First-principles data

With SCAN, we obtain for monoclinic BaSb2 in C2/m a ⟨vF⟩ of 6.453 10⁵ m/s.
With DFT-PBEsol, we obtain for cubic Pb3Sr in Pm-3m ((111)-plane biaxial strain: +3%, cell clamped out of plane) (remark: doubtful) a ⟨vF⟩ of 5.029 10⁵ m/s.
Calculations on dhcp aluminium in P63/mmc with LDA (VWN) (remark: doubtful) yield a ⟨vF⟩ of 13.10 10⁵ m/s.
Calculations on TiN in P63/mmc with revTPSS (remark: doubtful) yield a ⟨vF⟩ of 3.787 10⁵ m/s.
With WC, we obtain for cubic zirconium monotelluride (ZrTe) in Fm-3m (remark: doubtful) a ⟨vF⟩ of 6.058 10⁵ m/s.
With DFT-PBEsol, we obtain for cubic cadmium(II) selenide (CdSe) in Fm-3m a ⟨vF⟩ of 4.520 10⁵ m/s, a Voigt–Reuss–Hill shear modulus of 31.02 GPa, a modulus of elasticity (Hill average) of 81.47 GPa and an energy relative to wurtzite of 96.07 meV per atom. Experiment gives CdSe (P63mc) a shear modulus of 15.29 GPa (polycrystal, 295 K, from pulse-echo speeds of sound) and a Young's modulus of 42 GPa.
Calculations on moncheite (platinum ditelluride) ((10-10)-plane biaxial strain: +2%, cell clamped out of plane) with rev-vdW-DF2 (remark: doubtful) yield a ⟨vF⟩ of 4.832 10⁵ m/s.
Calculations on hexagonal close-packed iridium with DFT-PBEsol (remark: doubtful) yield a ⟨vF⟩ of 5.401 10⁵ m/s.
With PBE+D3+SOC, we obtain for Ga2SbBi in P4mm (at 6 GPa) (remark: doubtful) a ⟨vF⟩ of 6.634 10⁵ m/s.
Calculations on tetragonal SnIn2Ca in P4/mmm with DFT-PBEsol (remark: doubtful) yield a ⟨vF⟩ of 7.276 10⁵ m/s.
With DFT-r2SCAN, we obtain for EuGeN2 in P3m1 (+2.4% uniaxial strain along [1-100]) a ⟨vF⟩ of 1.416 10⁵ m/s and a max. atomic spin moment ms of 6.309 μ_B.
Calculations on rhombohedral InGaAsN in R3m with DFT-PBE (remark: doubtful) yield a ⟨vF⟩ of 3.465 10⁵ m/s.
With DFT-PBE, we obtain for α-cobalt metal in P63/mmc (+1% biaxial strain parallel to (0001)) (remark: doubtful) a ⟨vF⟩ of 3.460 10⁵ m/s.
Calculations on cubic niobium mononitride (NbN) in Fm-3m with DFT-PBE yield a ⟨vF⟩ of 8.644 10⁵ m/s.
With PBE+D3(BJ), we obtain for 1T-nickel ditelluride in P-3m1 (-1% biaxial strain parallel to (0001)) a ⟨vF⟩ of 6.432 10⁵ m/s, a strain energy per atom of 1.944 meV per atom and a half-trace of the in-plane stress tensor (compression negative) of -1.481 GPa.
With revTPSS, we obtain for trigonal SnAu2Pd in P3m1 (external pressure of 8 GPa) (remark: doubtful) a ⟨vF⟩ of 7.228 10⁵ m/s.